Calculated properties

compound, symmetry, case, method, remark, result, experiment
Tl2Te3, C2/c, -, HSE06 with spin-orbit coupling, -, "energy gap Eg from the HSE06 hybrid functional with spin–orbit interaction 0.68 eV; HSE06 spin-splitting energy ΔE at the VBM 0.000 meV; Rashba parameter at the valence band maximum (HSE06) 0.00 eV Å; HSE06 spin-splitting energy ΔE at the CBM 0.000 meV; HSE06 conduction-band-edge Rashba constant 0.00 eV Å; ΔE_valley (VBM, HSE06) 0.000 meV", band gap = 0.68 eV
Na₄PdS₃, Immm, -, optB86b-vdW, -, ΔHf -0.90 eV atom⁻¹, -
Ca7Fe2O9, Cm, -, r2SCAN+U, -, volume 12.9 Å3/atom, -
LuCuTe2, P2/m, -, r2SCAN+rVV10, -, density 7.71 g/cm³; energy of cohesion 4.39 eV atom⁻¹, -
LiNbO3-type manganese metastannate, -, -, r2SCAN+U, -, volume 11.8 Å3/atom, MnSnO3 (R-3): volume = 12.02 Å³/atom (diffraction)
K3Al2F9, P4/mmm, -, HSE, -, calculated minimum direct energy gap 7.62 eV, -
rubidium tribromide, R3̄m, -, r2SCAN+rVV10, -, net magnetization 0.00 μB/atom, -
ordered Cs₀.₅Rb₀.₅Cl, P4/mmm, -, "G₀W₀@r2SCAN, before the exciton", -, calculated fundamental gap from G0W0 without electron–hole interaction 8.38 eV, -
Ni₃Ta, Pmma, -, r²SCAN, -, volume 12.0 Å3/atom, Ni3Ta (Pmmn): volume = 12.22 Å³/atom (diffraction)
BiBrO₅Te₂, P4/mmm, -, r2SCAN+rVV10, -, density 7.65 g/cm³; decomposition energy ΔEd (compound minus competing phases) 132 meV atom⁻¹; energy of cohesion 3.63 eV atom⁻¹, -
cubic Cs3Sb, Fm-3m, no spin, GGA-PBE, -, density 4.25 g/cm³; energy of cohesion 1.55 eV atom⁻¹, "Cs3Sb (cubic, Fm-3m): density = 4.4 g/cm³"
silver copper sulfide, Cmcm, -, GGA-PBE, -, volume 19.2 Å3/atom, volume = 18.00 Å³/atom (diffraction)
RbLaTiO4, P4/nmm, -, r2SCAN+rVV10, -, modulus of elasticity in shear 45 GPa; elastic modulus 117 GPa, -
CuF₆K₄, I4/mmm, -, r²SCAN, the magnetic order is undecided, net magnetization 0.09 μB/atom, -
Pb2TcO4, P42/mbc, -, r²SCAN, -, net magnetization 0.00 μB/atom, -
MnCr2O6, P21, -, r2SCAN+U, -, ΔHf -1.99 eV atom⁻¹, -